Simulation summary

Zn3Al2O6 (R3m) / HSE / calculated minimum direct band gap 3.470 eV
SiO2 (P2_1/c), under biaxial strain of -1% in the (001) plane / HSE / calculated minimum direct band gap 7.530 eV [measured: unstrained SiO2 (P42/mnm): optical gap = 8.75 eV (single crystal, 290 K, optical absorption threshold)]
InCuTiCl6 (P312) / r2SCAN0 / calculated minimum direct band gap 2.405 eV
C8H12N4 (P-1), under uniaxial strain of +2.4% in the [001] direction, other dimensions fixed / HSE06+D3 / calculated minimum direct band gap 4.937 eV
GaSc2N3 (Amm2) / HSE / calculated minimum direct band gap 2.202 eV
ordered Sr0.8Ba0.2S (I4/mmm) / DD-PBE0 / calculated minimum direct band gap 3.764 eV
Ga4AlAs2Sb3 (Imm2), +1% biaxial strain in the (100) plane / HSE / calculated minimum direct band gap 0.703 eV / energy relative to the unstrained structure 2.004 meV atom⁻¹ / average in-plane stress (σ_xx + σ_yy)/2 (tensile > 0) 1.290 GPa
In4Al2P3Sb2As (R3), -2.25% biaxial strain in the (10-10) plane, other dimensions held / PBEsol0 / calculated minimum direct band gap 1.188 eV
ZnSnAsP (I212121), +2.4% uniaxial strain along [100] / M06-SX / calculated minimum direct band gap 1.210 eV
Sr2CuO2I (R-3m), -2.4% biaxial strain in the (0001) plane, other dimensions held / HSE / calculated minimum direct band gap 4.232 eV / energy relative to the unstrained structure 11.61 meV atom⁻¹ / average in-plane stress (σ_xx + σ_yy)/2 (tensile > 0) -3.235 GPa
In5AlAs4Sb2 (Pmm2), under +5.4% shear between [010] and [100] / r2SCAN+D3(BJ) (remark: doubtful: the gap is so narrow that the bands may be crossed or inverted) / calculated minimum direct band gap 0.056 eV
TiSnZrS3Se3 (R3) / SCAN0 / calculated minimum direct band gap 2.195 eV
Cu2SnTe3 (Cmc21), +2% biaxial strain in the (001) plane / HSE (remark: doubtful) / calculated minimum direct band gap 0.445 eV
Ca2TeSeS2 (Pm), on the lattice of Ba2TeSeS2 / HSE06+D3(BJ) / calculated minimum direct band gap 2.011 eV
ordered Ba0.5Ca0.5Ag2GeS4 (P222) / r²SCAN / calculated minimum direct band gap 0.837 eV
wurtzite-derived ZnSiN2 / mBJ / calculated minimum direct band gap 4.777 eV
CuAu-ordered GaP0.5As0.5, under biaxial strain of -2% in the (001) plane / DFT-LDA / calculated minimum direct band gap 1.269 eV [measured: GaP0.5As0.5 (alloy, F-43m): smallest direct gap = 2.04 eV (polycrystal, 1e+17 carriers per cm³, 300 K, electroreflectance)]
Ca5P8 (C2/m), under biaxial strain of +1% in the (001) plane / HSE / calculated minimum direct band gap 1.990 eV / harmonic mean of the directional hole effective masses 0.692 m_e / energy relative to the unstrained structure 1.578 meV atom⁻¹ / average in-plane stress (σ_xx + σ_yy)/2 (tensile > 0) 1.198 GPa
NaCoC4O4 (I-4m2) / DD-PBE0 / calculated minimum direct band gap 6.393 eV
Cd5ZnSSe5 (P3m1), under biaxial strain of -1% in the (0001) plane / WC / calculated minimum direct band gap 0.573 eV
Si4H8N2S2 (C2/c) / PBE0 / calculated minimum direct band gap 5.478 eV
kesterite Cu2ZnGeS4 (I-4) / HSE / calculated minimum direct band gap 2.000 eV / harmonic mean of the directional hole effective masses 0.536 m_e / G_Hill 35.44 GPa / Young's modulus (Voigt–Reuss–Hill average) 91.99 GPa / elastic stiffness constant C11 104.3 GPa / elastic stiffness constant C12 59.27 GPa [measured: band gap = 2.25 eV (single crystal, spectroscopic ellipsometry at room temperature)]
MgScNO (Pbcm), at 3 GPa / HSE / calculated minimum direct band gap 2.760 eV
CsRbLa2O4 (P-6m2), -3% uniaxial strain along [1-100] / r²SCAN / calculated minimum direct band gap 3.456 eV